Computed values

crystal; space group; system; lab value; functional; remark; result
ordered Si₀.₇₅Ge₀.₂₅O₂; No. 5; +2.25% shear strain between [010] and [001]; -; PBE0@PBE; -; theoretical bandgap 7.5 eV
Al5InTe3Se3; -; sheet, +1% biaxial strain in its plane; -; LDA; -; "hole conductivity effective mass (directional harmonic mean) 2.134 m₀; ΔE vs. the undeformed cell 1.757 meV/atom; avg. in-plane σ_2D (tension > 0) 0.828 N/m"
cubic perovskite barium titanium oxide; -; -2% biaxial strain in the (111) plane; unstrained BaTiO3 (phase not stated): electron mass 10 m_e (smallest effective mass, slightly oxygen-deficient); LDA; -; CBM effective mass 0.55 m₀
Ba₄SbNbS₈; No. 12; +2.4% uniaxial strain along [010]; -; r2SCAN; -; stress along the uniaxial loading direction (positive for tension) 2.128 GPa
Ga₂AlN₃; No. 186; -; -; PBEsol; -; E_f -1.1 eV atom⁻¹
MgO; Fm-3m; -0.8% biaxial strain in the (111) plane; -; PBE; -; "ΔE vs. the undeformed cell 1.658 meV/atom; ⟨σ_∥⟩ (tension positive) -3.155 GPa"
Ge; P43212; -; "Ge (Fd-3m): Young's modulus 132 GPa, Knoop hardness 7.65 GPa, longitudinal speed of sound 5.18 km/s (293 K); Ge (diamond cubic, Fd-3m): shear modulus 52 GPa (300 K, square root of c44(c11-c12)/2 from single-crystal constants), Poisson's ratio 0.278 (125 to 375 K)"; Tersoff (force field); -; "G_H 22.03 GPa; E_VRH 54.13 GPa; energy relative to the lonsdaleite phase 484.7 meV/atom; ν_VRH 0.229; empirical Vickers hardness estimate 3.326 GPa; polycrystalline longitudinal sound velocity 3.363 km/s"
MgSn₃; No. 194; -; -; r2SCAN; -; volume per atom 25 Å3/atom
TiHfMoSi6; P2; -; -; r2SCAN; -; electronic density of states near the Fermi level (within about 0.2 eV) 0.248 states/eV per atom
InWO3; Pm-3m; started as R-3c; -; PW91; doubtful: it includes the strain energy of another functional's geometry; E_f -1.6 eV atom⁻¹
ordered In₀.₇₅Ga₀.₂₅Se₀.₇₅S₀.₂₅; No. 156; -0.8% biaxial strain in the (0001) plane; -; PBE+D3(BJ); -; "cell parameter a 3.888 Å; lattice constant c 16.37 Å; crystallographic density D_x 5.295 g/cc; mean NN distance 2.574 Å; d_min(S–first shell) 2.536 Å; distance from sulfur to the furthest atom in its first coordination sphere 2.536 Å"
tungstic oxide (WO₃); No. 63; -; -; MACE-MPA-0 (machine-learned potential); without LO-TO splitting; maximum zone-center phonon frequency (no LO-TO splitting) 867 cm⁻¹
Nb2W2Mo3; R3m; at 5 GPa; -; PBEsol; -; volume per atom 16 Å3/atom
Sc3In2Ga3; P-6m2; +1% uniaxial strain along [0001]; -; LDA; -; "electronic density of states near the Fermi level (within about 0.2 eV) 0.855 states/eV per atom; ΔE vs. the undeformed cell 0.775 meV/atom; stress along the uniaxial loading direction (positive for tension) 1.133 GPa"
EuLi₂Ag₃; No. 65; -; -; LDA (VWN); doubtful; "electronic density of states near the Fermi level (within about 0.2 eV) 0.816 states/eV per atom; spin polarization near the Fermi level 50.86 %"
MoCrSi₂S₂; No. 10; -; -; LDA; "not the ground state; doubtful: it includes the strain energy of another functional's geometry"; E_f -0.2 eV atom⁻¹